compound	space group	system	theory	remark	result	observed
As3Ga6PSb2	Pmm2	Sn-for-Ga substitution (Sn(Ga)) (site 5 of 6), 16.7% Sn doping	PBE	-	lattice constant a 4.262 Å; b 4.194 Å; unit-cell edge length c 17.97 Å; mean dopant-site bond length (CN = 4) 2.753 Å; ΔV_atom/V_atom 6.108 %	-
CaMg2N2	P-3m1	-	HSE06+D4	-	computed VBM–CBM gap 3.06 eV	band gap 3.25 eV (powder, optical reflectance)
GaMnNi2	-	(100)-cut slab, ~8 Å slab cut parallel to {110} of the tetragonal parent structure, with W occupying the outermost Mn sites	PBEsol	-	magnetization M 0.38 μB/atom	-
GeSiTa	Fdd2	(010) facet, d_slab = 8.7 Å	PBE	-	average DOS within approximately ±0.2 eV of the Fermi level 0.799 states/eV per atom	-
Sr2NCl	R-3m	In substituting for Sr, 1 in 14	r2SCAN+rVV10	doubtful: it includes the strain energy of another functional's geometry	energy of substitution 2.09 eV	-
TaNb2Si9C12	P31m	-	GFN1-xTB (tight binding)	-	mean atomic volume 11.9 A^3/atom	-
Na2In3Sn2Pb	Pmmm	-	PET-OMat-S (machine-learned potential)	-	bulk modulus B0 33 GPa	-
CuGaTe2	R3m	Mg-for-Cu substitution (Mg(Cu)), 1 of 7 replaced	PET-OMat-S (machine-learned potential)	-	energy of substitution -0.96 eV	-